ordered In2Te3.5Se1.5 (Pm)
functional: r2SCAN+rVV10
calculated band gap E_g: 0.85 eV

Ba2GeSb2P2 (I212121)
functional: r2SCANh
calculated band gap E_g: 0.75 eV

InErO3 (Ibca)
functional: DFT-r2SCAN
remark: 4f levels left out
calculated band gap E_g: 2.70 eV

BeSi5C4N2 (P-4m2)
functional: DFT-HSE06
calculated band gap E_g: 2.65 eV

lanthanum orthovanadate (I41/a)
functional: DFT-r2SCAN
calculated band gap E_g: 3.51 eV
measured: LaVO4 (P21/c): optical gap = 3.4 eV (roughly, from a Tauc plot that assumes an indirect gap, at room temperature, by diffuse reflectance, on a polycrystal)

NaAlTe2 (I4/mcm)
functional: DD-RSH-CAM with spin-orbit coupling
calculated band gap E_g: 2.22 eV

K3LiGeO4 (Pbca)
functional: DFT-HSE06
calculated band gap E_g: 4.82 eV

Ga2Mg3P4 (I-42m)
functional: G0W0 with spin-orbit coupling
calculated band gap E_g: 1.72 eV

HgCsSbTe3 (Cc)
functional: G0W0 with spin-orbit coupling
calculated band gap E_g: 1.28 eV

Cu3Ta7O19 (P21/m)
functional: r2SCAN+U
calculated band gap E_g: 1.87 eV

Ca3P2F4 (Pmm2)
functional: DFT-HSE06
calculated band gap E_g: 0.00 eV

AlBAs2 (I-42d)
functional: DFT-r2SCAN
calculated band gap E_g: 1.14 eV